DFT results

## Cu₂SiSe₂S [Cc, monoclinic]
HSE06 results
calculated electronic band gap: 1.84 eV

## Co₃H [P6₃22, hexagonal]
r2SCAN results
calculated electronic band gap: 0.00 eV

## Ag₂GeS₃ [Cmc2₁, orthorhombic]
HSE06 results
calculated electronic band gap: 1.70 eV
lab value: optical gap = 2.04 eV (extrapolated as for an indirect gap, at an unstated temperature, by diffuse reflectance, on a polycrystalline sample)

## Mn₂ScMoO₆ [P1, triclinic]
r2SCAN results
calculated electronic band gap: 0.33 eV

## YScCl₃ [C2/m, monoclinic]
r²SCAN+rVV10 results
calculated electronic band gap: 0.60 eV

## Nb₄Co₅Sb₅ [I4̄, tetragonal]
HSE06 results
calculated electronic band gap: 1.48 eV

## NbKrBr₅ [P1̄, triclinic]
r²SCAN+rVV10 results
calculated electronic band gap: 1.86 eV

## Tm3NiGe4 [R3]
PBE results
remark: 4f levels left out
calculated electronic band gap: 0.00 eV

## TaV2B4 [Immm]
r2SCAN results
calculated electronic band gap: 0.00 eV

## LuAgSe₂ [R3̄m, rhombohedral]
HSE06 results
calculated electronic band gap: 2.13 eV

## AgScSe₂ [R3m, rhombohedral]
HSE06 results
calculated electronic band gap: 1.67 eV

## Cu3Au-type NbIr₃
PBE results
calculated electronic band gap: 0.00 eV